Crystal  Symmetry  Method  Result  measured
Ba₄As₂S  #122  r2SCAN+rVV10  conduction-band density-of-states effective mass 0.99 m0; effective density of states in the conduction band at 300 K 2.5e+19 cm⁻³; E_CB2 − E_CB1 0.00 eV; valence-band hole effective mass 0.98 m0; effective hole mass for density of states calculations 2.7 m0; 300 K effective density of valence-band states NV 1.1e+20 cm⁻³  -
ordered Ba₁.₅Ca₀.₅Si  #72  r²SCAN  principal component of the electric field gradient at the calcium site -0.61 ×10²¹ V/m²; ηQ(Ca) 0.41; Ca quadrupolar coupling constant CQ (absolute value) 0.603 MHz; highest pure quadrupole resonance frequency of calcium 0.127 MHz; principal component of the electric field gradient at the silicon site 0.80 ×10²¹ V/m²; ηQ(Si) 0.44  -
Zn₂BaF₆  #162  r²SCAN  principal component of the electric field gradient at the barium site -5.91 ×10²¹ V/m²; ηQ(Ba) 0.00; Ba quadrupolar coupling constant CQ (absolute value) 33.7 MHz; highest pure quadrupole resonance frequency of barium 16.9 MHz; principal component of the electric field gradient at the zinc site 0.26 ×10²¹ V/m²; ηQ(Zn) 0.00  -
chalcopyrite GaAgS₂  #122  r²SCAN  Eg (r2SCAN, no SOC) 1.57 eV  band gap 2.7 eV (77 K, photoluminescence excitation)